hybrid DFT (HSE06) run on fluorite zirconium oxide finished: computed electronic band gap = 5.1 eV; vs measured: band gap 5.8 eV (cubic fluorite, indirect)
HSE06@PBE run on m-hafnium dioxide, (010)-plane biaxial strain: +1%, cell clamped out of plane finished: computed electronic band gap = 5.9 eV; vs measured: unstrained HfO2 (monoclinic, P21/c): band gap 6.0 eV (approximate)
GW (G0W0@PBE) run on Ge4SSe3 (space group #6), at a pressure of 6 GPa finished: computed electronic band gap = 0.3 eV; vs measured: GeS0.25Se0.75 (alloy, Pnma): band gap 1.27 eV (nanostructure, diffuse reflectance)
GW (G0W0@PBE) run on wurtzite ZnO (space group P63mc) finished: computed electronic band gap = 1.9 eV; vs measured: band gap 3.37 eV (wurtzite, bulk)
GW (G0W0@PBE) run on thortveitite (Sc2Si2O7) (space group C2/m) finished: computed electronic band gap = 7.2 eV
GW (G0W0@PBE) run on InAlN2 (space group #156), at a pressure of 10 GPa finished: computed electronic band gap = 2.1 eV; vs measured: Al0.5In0.5N (alloy, wurtzite, P63mc): optical gap 2.56 eV (film, sputtered on sapphire, degenerate n-type 10^20-10^21 cm-3, Burstein-Moss shifted)
DFT (LDA) run on ScSbSe2Te (space group #160) finished: computed electronic band gap = 0.9 eV
PBE+D4 run on Al3B5As8 (space group #156) finished: computed electronic band gap = 0.0 eV
DFT (LDA) run on Mn2CoNi (space group #123) finished: computed electronic band gap = 0.0 eV
DFT-PBEsol run on BaPd2PAs (space group P4mm), +4.5% shear strain between [001] and [100] finished: computed electronic band gap = 0.0 eV
PBE+D3(BJ) run on TlAlAs2 (space group #123) finished: computed electronic band gap = 0.0 eV
DFT-PBEsol run on Co2NiCu (space group #8) finished: computed electronic band gap = 0.0 eV
HSE06@PBE run on In2Ga6Te3Se5 (space group #156), at a pressure of 1 GPa finished: computed electronic band gap = 1.0 eV
DFT (LDA) run on CdTeMoO6, 2D slab, uniaxially strained in-plane by +3%, normal to a shortest lattice vector, remaining dimensions unchanged finished: computed electronic band gap = 3.0 eV
DFT (r2SCAN) run on HAuO2 (space group Pnma), at 10 GPa finished: computed electronic band gap = 1.3 eV
hybrid DFT (HSE06) run on Cs2Pb2Cl3Br3 (space group #115), (001) biaxial strain, ε = +3% finished: computed electronic band gap = 2.8 eV; vs measured: unstrained CsPbBr1.5Cl1.5 (alloy, Pnma): band gap 2.72 eV
HSE06@PBE run on yttrium orthotantalate (space group #115), at a pressure of 3 GPa finished: computed electronic band gap = 4.3 eV; vs measured: YTaO4 (P2/c) at ambient pressure: band gap 5.1 eV (powder, absorption edge and luminescence excitation)
DFT-PBE run on K4PtPdF12 (space group #166) finished: computed electronic band gap = 1.6 eV
PBE0@PBE run on chalcopyrite silver gallium diselenide, +1.6% [100] uniaxial strain, lateral dimensions fixed finished: computed electronic band gap = 1.9 eV; vs measured: unstrained AgGaSe2 (chalcopyrite, I-42d): band gap 1.8 eV (298 K)
HSE06@PBE run on Zn2STe (space group #156), (11-20) biaxial strain, ε = -2.25% finished: computed electronic band gap = 1.0 eV; vs measured: unstrained ZnS0.5Te0.5 (alloy): band gap 2.36 eV
PBEsol0 run on Sr6CN2Se (space group #123) finished: computed electronic band gap = 1.1 eV
HSE06@PBE run on 4H-cadmium diiodide finished: computed electronic band gap = 3.0 eV; vs measured: band gap 3.47 eV (an indirect gap, at an unstated temperature, from the absorption edge)
hybrid DFT (HSE06) run on VNbO4 (space group #51) finished: computed electronic band gap = 0.0 eV
AM05 run on HfZrGe2O8 (space group #82), (001)-plane biaxial strain: +2%, cell clamped out of plane finished: computed electronic band gap = 3.5 eV